Calculated properties

compound & space group & system & theory & result & expt. \\
\hline
Hf$_{2}$ZnAl$_{3}$ & R$\bar{3}$m, No. 166 & - & SCAN+rVV10 & energy of formation -0.49 eV/atom & - \\
Ag$_{5}$Pd & R32, No. 155 & at the lattice parameters of Ag$_{5}$In & r2SCAN meta-GGA & mean distance to the nearest neighbour 2.928 Å; mean distance from the Pd site to its 12 nearest neighbours 2.936 Å & - \\
HfZrTiO$_{6}$ & P3m1, No. 156 & - & r²SCAN+D3(BJ) & density 5.769 g/cm³; mean distance to the nearest neighbour 2.062 Å; lattice constant a 3.166 Å; lattice constant c 13.71 Å; mean distance from the O site to its 3 nearest neighbours 2.062 Å & - \\
Ca$_{3}$BSbO$_{3}$ & P6$_{3}$/mmc, No. 194 & - & DFT (PBEsol) & energy of formation -2.42 eV/atom & - \\
Na3TeO4Cl & P-43m & - & HSE06 hybrid DFT & theoretical smallest direct gap 4.716 eV & - \\
BaRh$_{2}$In & R$\bar{3}$m, No. 166 & - & DFT-LDA & density of states within about 0.2 eV of the Fermi level 0.756 states/eV per atom; mean Fermi velocity 3.565 10⁵ m/s & - \\
TiS$_{3}$ & Cmcm, No. 63 & ε$_{biax}$ = -1.5% in the (010) plane & HSE06+D3(BJ) & volume 17.1 Å³/atom & unstrained TiS3 (P21/m): volume 18.12 Å³/atom (293 K, diffraction) \\
ZrTiN2O & C2/m & - & r2SCAN meta-GGA & lattice constant a 9.655 Å; lattice constant b 4.147 Å; lattice constant c 6.693 Å; density 4.993 g/cm³; mean distance to the nearest neighbour 2.035 Å; β of the conventional cell 114.6 ° & - \\
Y$_{3}$Pd$_{2}$Cu & P4/mmm, No. 123 & - & HSE06 hybrid DFT & volume 21.5 Å³/atom & - \\
ScHf3O2S2 & P3m1 & - & BEEF-vdW & volume 14.4 Å³/atom & - \\
Rb$_{2}$K$_{2}$CdBi$_{2}$ & R$\bar{3}$m, No. 166 & - & PET-OMat-S (machine-learned potential) & elastic constant C44 3.74 GPa; Poisson's ratio (Hill average) 0.262; longitudinal speed of sound in a polycrystal 2.179 km/s; transverse speed of sound in a polycrystal 1.238 km/s; elastic Debye temperature 110.4 K & - \\
HfWSe$_{2}$Te$_{2}$ & P$\bar{6}$m2, No. 187 & - & r²SCAN+rVV10 & density of states within about 0.2 eV of the Fermi level 0.287 states/eV per atom & - \\